Computed values

HfGeN2O(0 1 0) surface [Cc, monoclinic], 6.2 Å film / r²SCAN (remark: doubtful: the cells may differ in a second way, such as a distortion that only some of them made, so their differences needn't come from the stated change) / surface energy σ 1.3 J/m²
SrAgTaS4 [P21/m, monoclinic] / r²SCAN / enthalpy of formation -1.3 eV/atom
CuBiO2(0 1 0) surface [C2/m, monoclinic], 9.0 Å film / MACE-MPA-0 (machine-learned potential) / surface energy σ 0.3 J/m²
SrMg7Al5 [Cm, monoclinic] / optB86b-vdW / electronic DOS in a window of about ±0.4 eV centered on the Fermi energy 0.398 states/eV per atom
Re3SnS4Te4 [R3m, rhombohedral], selenium dopant on a sulfur site (next to 3 Re), 1 in 16 / r²SCAN / unit-cell edge length a 7.090 angstrom / lattice constant c 20.69 angstrom / average distance from the dopant site to its 3 nearest neighbors 2.468 angstrom / lattice volume change on a per-atom basis 0.113 %
Ti2Rh5Si [Pbam], neutral Ti vacancy, 32-atom cell / optB88-vdW / electronic DOS in a window of about ±0.4 eV centered on the Fermi energy 0.559 states/eV per atom
In5PAs4 [I4/mmm] / DFT-LDA (remark: doubtful: it includes the strain energy of another functional's geometry) / enthalpy of formation -0.1 eV/atom
TaPt [P4/nmm, tetragonal], palladium dopant on a platinum site, 1 in 16 / r2SCAN+rVV10 / electronic DOS in a window of about ±0.4 eV centered on the Fermi energy 0.456 states/eV per atom
Sc3SnN2 [P63/mmc, hexagonal], oxygen dopant on a nitrogen site, 1 in 12 / r²SCAN / electronic DOS in a window of about ±0.4 eV centered on the Fermi energy 0.259 states/eV per atom
CsLi2YBr6 [P1] / HSE / calculated largest energy gap near the Fermi level 5.525 eV / calculated highest occupied to lowest unoccupied eigenvalue gap 5.525 eV
Mg6In8Ga [R-3, rhombohedral], neutral native indium interstitial, 30-atom cell, from the pure elements / PET-OMat-S (machine-learned potential) / formation energy E_f 0.3 eV
half-Heusler NbIrGe [F-43m, cubic], neutral germanium antisite on the niobium site, 24-atom cell, from the pure elements / PET-OMat-S (machine-learned potential) / formation energy E_f 1.3 eV
Zn2GePbAs4 [Fmm2] / r²SCAN / electronic DOS in a window of about ±0.4 eV centered on the Fermi energy 0.096 states/eV per atom
HfZrTi2Pd4Cu4Al4 [I-42m] / GGA-PBEsol / electronic DOS in a window of about ±0.4 eV centered on the Fermi energy 0.450 states/eV per atom / ΔH_mix relative to HfTiPd2Cu2Al2 (P-4m2) and ZrTiPd2Cu2Al2 (P-4m2) 0.050 meV atom⁻¹
AgAl(0 0 1) surface [P21/m, monoclinic], 13.3 Å film / r²SCAN / mean nearest-neighbor separation 2.678 angstrom / extent of the slab's atomic coordinates along the surface normal 11.60 angstrom / minimum atomic pair distance r_min 2.614 angstrom
Al2AsSb [P3m1, trigonal], neutral antimony vacancy defect (site 1 of 2), 32-atom cell / r²SCAN (remark: doubtful) / total spin moment per cell 0.964 μB
Pd7AuAl8 [Cm] / PET-OMat-S (machine-learned potential) / VRH shear modulus G 34.12 GPa / VRH Young's modulus 93.09 GPa / highest Γ-point phonon frequency of the simulation cell 338.4 cm⁻¹ / Voigt-Reuss-Hill Poisson ratio ν_VRH 0.364 / longitudinal wave velocity of the polycrystalline aggregate 4.597 km/s / transverse elastic wave velocity in the polycrystal 2.124 km/s
TiGaAl [I41/amd, tetragonal], niobium dopant on a titanium site, 1 in 8 / r²SCAN / unit-cell edge length a 3.939 angstrom / lattice constant c 24.18 angstrom / average distance from the dopant site to its 12 nearest neighbors 2.839 angstrom / lattice volume change on a per-atom basis 0.347 %
In4Al3N7 [Imm2] / PET-OMAD-S (machine-learned potential) / enthalpy of formation -0.6 eV/atom
corundum-type V2O3 [R-3c], (11-20) surface, 9.5 Å film / HSE (remark: doubtful) / calculated electronic band gap 0.7 eV [observed: bulk V2O3 (C2/c): band gap = 0.6 eV (at an unstated temperature)]
LaAuCu4 [F-43m, cubic], platinum dopant on a gold site, 1 in 4 / HSE / electronic DOS in a window of about ±0.4 eV centered on the Fermi energy 0.407 states/eV per atom
Yb5Ag3 [Fmmm], Y substituting for Yb (9-fold site), 1 in 20 / GGA-PBEsol / unit-cell edge length a 10.85 angstrom / lattice parameter b 10.87 angstrom / lattice constant c 14.15 angstrom / average distance from the dopant site to its 9 nearest neighbors 3.296 angstrom / lattice volume change on a per-atom basis -0.157 %
W2S3Te, 2D form / HISS (remark: doubtful: the k-mesh, or the interpolation on it, may be too coarse) / ionization potential 6.4 eV
Co2Se3, thin film exposing the (0001) face, about 10 Å thick, with Fe for the outermost Co / HSE / calculated electronic band gap 0.0 eV
Pb3SnS2Se2 [C2/m, monoclinic] / HSE / calculated electronic band gap 0.5 eV
ZnSe2 [Fm-3m] / r²SCAN / calculated electronic band gap 0.0 eV
La2S3 [R-3c] / r²SCAN / bulk modulus K 59 GPa
Hf2AsP [R-3m, rhombohedral] / GGA-PBEsol / minimum optical phonon frequency ω_min at the Γ point (imaginary modes negative) 108.2 cm⁻¹
ScHf2Al9 [P4/mmm], neutral Hf-on-Al antisite (site 3 of 4), 24-atom cell, from the pure elements / r²SCAN / formation energy E_f 0.7 eV
Rh5CuAl6(0 0 1) surface [Immm, orthorhombic], 12.8 Å film / r2SCAN+rVV10+SOC (remark: doubtful: it includes the strain energy of another functional's geometry) / surface energy σ 2.0 J/m²
Y2Sc3In3N8 [C2/m, monoclinic], phosphorus dopant on a nitrogen site (site 3 of 5), 1 in 16 / DFT-LDA (remark: doubtful: it includes the strain energy of another functional's geometry) / substitution energy 3.0 eV
In4AlP2As3(0 1 0) surface [Cm, monoclinic], 4.2 Å film / HISS (remark: doubtful: it includes the strain energy of another functional's geometry) / surface energy σ 0.6 J/m²